Calculated properties

crystal, space group, case, expt., functional, remark, result
orthorhombic Mo4Pt3Ag, No. 35, -, -, sX-LDA, -, D(E) averaged from about 0.2 eV below to about 0.2 eV above EF 0.562 states/eV per atom
hexagonal TiMoSe2Te2, No. 187, -, -, rev-vdW-DF2, -, lowest optical-branch frequency at the BZ center (negative for an imaginary mode) 18.75 cm^-1
rhombohedral ordered Cd0.25Zn0.75Te, No. 160, -, -, r2SCAN meta-GGA, -, "lowest optical-branch frequency at the BZ center (negative for an imaginary mode) 28.65 cm^-1; average lattice thermal conductivity at room temperature 6.644 W m-1 K-1; κph(300 K) perpendicular to the c axis 7.328 W m-1 K-1; lattice thermal conductivity parallel to c (300 K) 5.274 W m-1 K-1; isotopically pure lattice thermal conductivity κ_pure at room temperature, averaged over x, y and z 6.835 W m-1 K-1"
ThIn2F6, P-62m, -, -, r2SCAN meta-GGA, -, hole effective mass (harmonic mean over directions) 1.227 mₑ; maximum phonon frequency at Γ (simulation cell) 439.6 cm^-1
half-Heusler ZrRhSb, -, -, a = 6.261 Å (MgAgAs type (half-Heusler)), r2SCAN meta-GGA, -, lattice constant a 6.297 Å; mass density 8.405 g/cc; mean nearest-neighbor separation 2.727 Å
alpha-B, R-3m, -1.5% uniaxial strain along [11-20], unstrained B (R-3m): volume 7.32 Å³/atom (diffraction), PET-OMAD-S (machine-learned potential), -, cell volume per atom 7.1 Å3/atom
monoclinic SiSSe, No. 12, under 1 GPa, -, PET-OMat-S+D3(BJ) (machine-learned potential), without LO-TO splitting, highest-frequency Γ mode without LO–TO splitting 567 cm^-1
cubic ordered Ta0.5Nb0.5W, No. 225, -, -, HISS, -, lowest optical-branch frequency at the BZ center (negative for an imaginary mode) 160.3 cm^-1